Task: estimate the r2SCAN result for TlYb2AsTe4 in Cmm2.
Answer: bulk modulus B 36 GPa

Task: estimate the PBE result for A15 V3Rh.
Answer: bulk modulus B 217 GPa

Q: What does r2SCAN give for VCoB2 in Amm2 (without spin polarization)?
A: The bulk modulus B is 289 GPa.

Q: What does r2SCAN give for MnP-type NiSi?
A: The bulk modulus B is 181 GPa.
In experiments on NiSi (Pnma), the bulk modulus is 165 GPa (powder, 300 K, synchrotron X-ray diffraction in a diamond anvil cell).

Q: What does r2SCAN give for Y4Mg5Al3 in P-6m2?
A: The bulk modulus B is 56 GPa.

Q: What does r2SCAN give for TiVB4 in R-3m?
A: The bulk modulus B is 267 GPa.

Q: What does r2SCAN give for LiPN2 in Pna21?
A: The bulk modulus B is 142 GPa.

Task: estimate the r2SCAN result for YAlSi in I41md.
Answer: bulk modulus B 92 GPa